{"compound": "hexagonal Hf₂S", "space_group": "P6₃/mmc", "method": "LDA", "remark": "doubtful", "density of electronic states g(E) within roughly 0.2 eV on either side of the Fermi level [states/eV per atom]": 0.477}
{"compound": "tetragonal Pb₄CdSe₂Te₃", "space_group": "I4mm", "method": "r2SCAN+rVV10", "E_form [eV/atom]": -0.52}
{"compound": "keatite (SiO2)", "space_group": "P43212", "system": "-1.5% uniaxial strain along [110]", "method": "Vashishta (force field)", "total energy per atom referenced to zero strain [meV/atom]": 0.454, "uniaxial stress σ (positive in tension) [GPa]": -0.688}
{"compound": "rhombohedral VBSe", "space_group": "R3̄m", "method": "HSE06", "density of electronic states g(E) within roughly 0.2 eV on either side of the Fermi level [states/eV per atom]": 0.202}
{"compound": "PbAg2GeO4", "space_group": "I222", "system": "at 8 GPa", "method": "SevenNet-0 (machine-learned potential)", "mean atomic volume [Å³ per atom]": 14.1}
{"compound": "rhombohedral BaCa₂Sc₄O₉", "space_group": "R3̄m", "method": "HSE06", "computed Eg [eV]": 3.78}
{"compound": "orthorhombic Zn₂OCl₂", "space_group": "Fddd", "system": "+1.5% [001] uniaxial strain", "method": "HSE06", "longest Cl–neighbour distance in the first coordination sphere [Å]": 2.447, "average strain perpendicular to the loading direction [%]": -0.870}
{"compound": "orthorhombic TiSSe", "space_group": "I2₁2₁2₁", "system": "+1% [010] uniaxial strain", "method": "GW (G₀W₀@PBE)", "computed Eg [eV]": 2.23}
{"compound": "HfZr2Pt4Bi4", "space_group": "Ama2", "method": "r²SCAN", "ρ [g/cc]": 12.15, "mean nearest-neighbor separation [Å]": 2.750, "a [Å]": 9.231, "b lattice parameter [Å]": 9.234, "length of lattice vector c [Å]": 12.69}
{"compound": "cubic AlTe", "space_group": "Fm3̄m", "method": "AM05", "density of electronic states g(E) within roughly 0.2 eV on either side of the Fermi level [states/eV per atom]": 0.426, "average Fermi velocity [10⁵ m/s]": 10.29}
{"compound": "orthorhombic Cr₂Pd₂AgAu₃", "space_group": "Fmmm", "method": "r²SCAN", "density of electronic states g(E) within roughly 0.2 eV on either side of the Fermi level [states/eV per atom]": 0.465, "spin polarization P close to the Fermi level [%]": 67.69, "isotropic shear modulus μ (Hill approximation) [GPa]": 46.53, "polycrystalline Young's modulus (Hill) [GPa]": 125.8, "maximum spin magnetic moment on a single atom [Bohr magnetons]": 3.914, "Poisson's ratio νH in the Hill approximation": 0.352}
{"compound": "V2Co4PtGeSi4", "space_group": "I4mm", "system": "at 10 GPa", "method": "GGA-PBEsol", "mean atomic volume [Å³ per atom]": 11.1}
{"compound": "orthorhombic LuTaO₄", "space_group": "Cmc2₁", "system": "+3% [001] uniaxial strain", "method": "r²SCAN", "mean atomic volume [Å³ per atom]": 13.3, "experimental value": "unstrained LuTaO4 (P2/c): volume 11.92 Å³/atom (diffraction)"}
{"compound": "tetragonal YCu₂Ga₂", "space_group": "P4/nmm", "method": "GGA-PBEsol", "E_form [eV/atom]": -0.47}
{"compound": "monoclinic Cu₂CdIn₂Se₅", "space_group": "Cm", "system": "-0.8% (001) biaxial strain", "method": "r²SCAN", "mean atomic volume [Å³ per atom]": 25.2}
{"compound": "rhombohedral ZrNb₂CrC₄", "space_group": "R3m", "method": "r²SCAN", "mean atomic volume [Å³ per atom]": 11.1}
{"compound": "CrFe5Tl2", "space_group": "I4/mmm", "method": "PBEsol+DMFT", "maximum PM-phase persistent d-shell moment [Bohr magnetons]": 2.110, "maximum instantaneous local moment of a d shell [Bohr magnetons]": 2.488}
{"compound": "triclinic BaAsP₂", "space_group": "P1̄", "method": "evGW0@PBEsol", "computed minimum direct energy gap [eV]": 1.430}
{"compound": "MnGeO2", "space_group": "Cmc21", "system": "+2% biaxial strain in the (010) plane, other dimensions held", "method": "r2SCAN+rVV10", "maximum spin magnetic moment on a single atom [Bohr magnetons]": 4.391, "total energy per atom referenced to zero strain [meV/atom]": 4.641, "mean in-plane stress σ∥ (positive = tensile) [GPa]": 2.997}
{"compound": "hexagonal TlF", "space_group": "P6₃/mmc", "method": "rev-vdW-DF2", "E_form [eV/atom]": -1.71, "experimental value": "TlF (Pbcm): formation enthalpy -324.6 kJ/mol (298 K)"}
{"compound": "orthorhombic Si₂CGe", "space_group": "Pmc2₁", "system": "-0.5% (100) biaxial strain", "method": "CHGNet 0.3.0 (machine-learned potential)", "remark": "doubtful: it relaxed to a cell whose proportions differ from the given one's by over 8%", "mean atomic volume [Å³ per atom]": 14.8}
{"compound": "triclinic C₁₀H₁₁NTe", "space_group": "P1̄", "system": "under 1 GPa", "method": "optPBE-vdW", "harmonic mean of the directional hole effective masses [m₀]": 2.208}
{"compound": "monoclinic Ba₃Ca₃CdAu₄", "space_group": "Cm", "method": "GGA-PBEsol", "average nearest-neighbor distance at the 10-coordinate Ca site [Å]": 3.423}
{"compound": "monoclinic Mg₂PbZnTe₄", "space_group": "Pm", "system": "+1% [100] uniaxial strain", "method": "HSE06", "computed minimum direct energy gap [eV]": 2.079, "50th-percentile optical transition energy [eV]": 4.701}
{"compound": "monoclinic Y₂ScInN₄", "space_group": "C2", "method": "r²SCAN", "harmonic mean of the directional hole effective masses [m₀]": 0.418, "energy relative to the ordered Pmmm structure [meV/atom]": -17.13}
{"compound": "Ti3AuIn2", "space_group": "P4/mmm", "system": "+3% biaxial strain in the (001) plane", "method": "PET-OMat-S (machine-learned potential)", "mean atomic volume [Å³ per atom]": 19.0}
{"compound": "Ga3Al5As8", "space_group": "Cm", "system": "Cm order with 58% unlike pairs", "method": "HSE06@PBE", "computed minimum direct energy gap [eV]": 1.843}
{"compound": "MnIr2Zn", "space_group": "Fm-3m", "method": "GGA-PBEsol", "remark": "not the ground state", "incompressibility [GPa]": 261}
{"compound": "orthorhombic Cr₂Pd₃Pt₃", "space_group": "Fmmm", "method": "GGA-PBEsol", "remark": "not the ground state", "E_form [eV/atom]": -0.13}
{"compound": "monoclinic CaIn₂SiO₆", "space_group": "Cc", "method": "HSE06", "E_form [eV/atom]": -2.28}
{"compound": "CaMgSn2O6", "space_group": "Pmn21", "method": "MACE-MPA-0 (machine-learned potential)", "isotropic shear modulus μ (Hill approximation) [GPa]": 79.60, "polycrystalline Young's modulus (Hill) [GPa]": 203.3, "Poisson's ratio νH in the Hill approximation": 0.277, "longitudinal sound velocity vl (polycrystalline) [km/s]": 6.868, "vt (polycrystal) [km/s]": 3.813, "Debye temperature from elastic constants [K]": 551.3}
{"compound": "cinnabar-type HgSe", "method": "DD-r2SCANH", "onset energy of strong light absorption (abs. coeff. 10/μm) [eV]": 2.642, "optical reflectance for 589 nm light [%]": 31.60, "refractive index n (λ = 589 nm)": 3.563, "k (589 nm)": 0.133, "refractive index n (λ = 193 nm)": 1.202, "k (193 nm)": 2.044, "experimental value": "HgSe (F-43m): refractive index 3.46 (at 589 nm)"}